First-principles data

| formula | symmetry | system | method | remark | result | experiment |
|---|---|---|---|---|---|---|
| TiPtSn | P63/mmc, hexagonal | - | DFT (LDA) | - | formation enthalpy -0.67 eV per atom | - |
| In2Sc3GaN6 | Pm, monoclinic | - | DFT-HSE06 | - | density 6.261 g cm⁻³; mean nearest-neighbour distance 2.215 Å; lattice parameter a 5.545 Å; b-axis length 3.192 Å; lattice parameter c 7.766 Å; lattice parameter β (conventional cell) 90.42 ° | - |
| Ti3O | R32, rhombohedral | at 6 GPa | DFT-r2SCAN | - | V/N 13.2 Å³/atom | Ti3O (P-31c) at ambient pressure: volume = 13.72 Å³/atom (diffraction) |
| Ti3Sn | Pm-3m, cubic | - | DFT-PBEsol | - | formation enthalpy -0.32 eV per atom | - |
| AgCuCoSn | Pmmm, orthorhombic | +4.5% shear strain between [010] and [100] | SG4 | without LO-TO splitting | highest optical phonon frequency at Γ 235 cm-1 | - |
| BaAg2P2 | I4/mmm, tetragonal | - | PET-OMat-S (machine-learned potential) | - | elastic tensor component C44 29.04 GPa; νH 0.306; longitudinal wave speed cL in a polycrystal 3.946 km/s; polycrystalline shear wave velocity 2.087 km/s; Debye temperature ΘD from the average sound velocity 248.7 K | - |
| NaGaO2 | R-3m, rhombohedral | - | MS2 | doubtful | mh* (harmonic average over directions) 1.262 m_0 | - |
| ZnRhH6 | R-3, rhombohedral | - | DFT-r2SCAN | doubtful: it includes the strain energy of another functional's geometry | formation enthalpy 0.29 eV per atom | - |
| TiZn2Al5 | C2/m, monoclinic | +1% biaxial strain in the (010) plane | optPBE-vdW | - | electronic DOS in a window of about ±0.2 eV centered on the Fermi energy 0.333 states/eV per atom | - |
| FeCoRuGe | P3m1, trigonal | P3m1 order with 33% unlike pairs | PET-OMat-S (machine-learned potential) | - | V/N 12.7 Å³/atom | - |
| YRu3AlAs | P-6m2, hexagonal | - | DFT-HSE06 | - | formation enthalpy -0.56 eV per atom | - |
| In2TiF6 | P-3m1, trigonal | - | TM | - | mh* (harmonic average over directions) 1.798 m_0 | - |
| Zr2PdMn3Al2 | P3m1, trigonal | spins ferromagnetic | MS0 | - | total magnetic moment per atom 1.26 μB/atom | - |
| Au2AlInO4 | R-3m, rhombohedral | - | PET-OMat-S (machine-learned potential) | - | min. optical phonon freq. at Γ (imag. as negative) 44.04 cm-1 | - |
| CrVF6 | R-3, rhombohedral | - | DFT-PBEsol | - | formation enthalpy -2.73 eV per atom | - |
| In3AlGa2As3Sb3 | P31m, trigonal | - | DFT-r2SCAN | - | lattice parameter a 7.484 Å; lattice parameter c 7.118 Å; density 5.295 g cm⁻³; mean nearest-neighbour distance 2.559 Å | - |
| Hf3Mn2Pd | P4/mmm | +2% biaxial strain in the (110) plane | DFT-r2SCAN | - | lattice parameter a 3.194 Å; lattice parameter c 9.791 Å; density 12.51 g cm⁻³; mean nearest-neighbour distance 2.698 Å; shortest bond length from Hf to its first coordination sphere 2.641 Å; first-shell Hf bond distance (max.) 3.194 Å | - |
| TlC4O2F2 | P-1, triclinic | -0.75% uniaxial strain along [010] | DFT-r2SCAN | - | mh* (harmonic average over directions) 2.767 m_0; E_strain 0.114 meV/atom; tension-positive uniaxial stress -0.167 GPa | - |
| Bi4Se3 | C2/m, monoclinic | - | DFT-r2SCAN | - | V/N 32.6 Å³/atom | Bi4Se3 (R-3m): volume = 30.08 Å³/atom (diffraction) |
| NbCo3 | Fm-3m | on the lattice of NbCu3 | WC | - | total magnetic moment per atom 0.99 μB/atom | unstrained NbCo3 (C15, Fd-3m): saturation moment per atom = 0.128 μB |
| Cd2SnSe3S | Cc | - | DFT-r2SCAN | - | ΔE relative to the P1 configuration 73.56 meV/atom | - |
| Co2CuIn4 | C2/m | - | PET-OMat-S (machine-learned potential) | doubtful: it relaxed to a cell whose proportions differ from the given one's by over 8% | V/N 18.6 Å³/atom | - |
| SnTi3C2Se2 | P3m1, trigonal | at 4 GPa | SevenNet-0 (machine-learned potential) | - | V/N 14.8 Å³/atom | - |
| TaP | I41md, tetragonal | - | DFT (LDA) | - | V/N 15.2 Å³/atom | - |
| In6S7 | P21/m | +1.5% biaxial strain in the (001) plane | DFT-PBEsol | - | V/N 22.9 Å³/atom | unstrained In6S7 (P21/m): volume = 22.86 Å³/atom (diffraction) |
| Pb4Ga4GeS12 | P-421c, tetragonal | +3.6% biaxial strain in the (001) plane | DFT-PBEsol | - | min. optical phonon freq. at Γ (imag. as negative) 23.35 cm-1 | - |
| AlSbSiS | P3m1, trigonal | - | HSE06+D3(BJ) | - | calculated Eg^dir 1.470 eV | - |
| CoPtCu5 | R3m, rhombohedral | -2.4% biaxial strain in the (0001) plane | DFT-r2SCAN | - | V/N 11.8 Å³/atom | - |
| Gd3AlP3 | Cmce | - | PBE+U | - | lattice parameter a 17.57 Å; b-axis length 5.945 Å; lattice parameter c 11.94 Å | - |
| Ni2Cu7 | P-31m, trigonal | - | DFT-HSE06 | - | formation enthalpy 0.06 eV per atom | - |
| ZnNbVO6 | Cm, monoclinic | -1% uniaxial strain along [100] | DFT-HSE06 | - | V/N 11.7 Å³/atom | - |
| BaSnBi2 | Cmcm, orthorhombic | - | DFT-r2SCAN | - | formation enthalpy -0.47 eV per atom | - |